ScYN2 in P4/mmm was studied in PBE (remark: doubtful: so small a gap may close between the k-points), where its theoretical bandgap energy equals 0.04 eV.
Within HSE06, rutile GeO2 in P42/mnm (+2% biaxial strain in the (100) plane) is found to have a theoretical bandgap energy of 3.30 eV. In the lab, unstrained GeO2 (rutile, P42/mnm) shows a band gap of 4.68 eV.
Within SCAN, barium stannate in I4/m is found to have a theoretical bandgap energy of 2.00 eV. In the lab, BaSnO3 (cubic perovskite, Pm-3m) shows a band gap of 2.99 eV (single crystal, 300 K, optical absorption).
Ga2AlAs2Sb in Imm2 was studied in HSEsol, where its theoretical bandgap energy equals 1.17 eV.
ordered W0.75Mo0.25O3 in P4mm ((001)-plane biaxial strain: -2%) was studied in LDA, where its theoretical bandgap energy equals 0.00 eV.
CrPdO2 in C2/m (ε_[010] = +3%, uniaxial) was studied in revPBE, where its theoretical bandgap energy equals 0.00 eV. As measured, unstrained CrPdO2 (delafossite, paramagnetic, R-3m) has a band gap of 0 eV (metallic, no gap).
Within WC, ordered Ge0.5Si0.5O2 in R-3m is found to have a theoretical bandgap energy of 3.95 eV.
TaTiBa2O6 in P4/mmm (shear strain of +3.38% between the [100] and [001] directions) was studied in LDA, where its theoretical bandgap energy equals 0.00 eV.